At the r2SCAN meta-GGA level, tetragonal CrB(001) in I41/amd shows a work function of 4.10 eV. Experimentally, CrB (Cmcm) has a work function of 3.02 eV (extrapolated to 0 K from linear high-temperature dependence). According to HSE06 hybrid DFT, Sc4Sr3O9 in R3 has a calculated least direct gap of 5.17 eV, a calculated band gap with spin-orbit coupling of 5.13 eV, a density of 4.46 g/cm³ and an energy above competing phases of 37 meV/atom. At the r2SCAN+rVV10 level, RaN2O6 in Pnma shows a shear modulus of 6 GPa and a Young's modulus of 16 GPa. According to r2SCAN meta-GGA, ordered Sn0.5Si0.5S2 in I-4 has an electronic permittivity by r2SCAN of 5.11. At the r2SCAN meta-GGA level, Ag14Pt8F in P2/m shows a volume of 16.2 Å³ per atom. According to r2SCAN meta-GGA, SnIn2Ir2 in P63/mmc has a calculated band gap of 0.00 eV. According to DFT (PBEsol), η-Cr3Ti3O(111) (no spin) has a surface energy of 2.47 J/m². At the r2SCAN+rVV10 level, AuAgF4 in Cmc21 shows a volume of 14.8 Å³ per atom. In the lab, AuAgF4 (I4/mcm) shows a volume of 15.12 Å³/atom (diffraction). According to r2SCAN+rVV10, Cs24O7Te4 in Pm has a density of 3.82 g/cm³, an energy above competing phases of 39 meV/atom, a cohesive energy of 2.54 eV/atom and a states at Fermi level of 0.15 per eV per atom. At the r2SCAN meta-GGA level, the (013) surface of RePt2 in Immm shows a surface energy of 2.31 J/m². According to r2SCAN+rVV10, W2HfO2Se4 in P-3m1 has a density of 9.01 g/cm³, an energy above competing phases of 113 meV/atom and a cohesive energy of 6.02 eV/atom. According to r2SCAN+rVV10, Pb2BaNa2TeSe3 in R3m has a binding energy of a hydrogen-like donor of 11.0 meV, an orbital radius of a hydrogen-like donor of 22.2 Å and a static permittivity that screens a point charge of 29.7.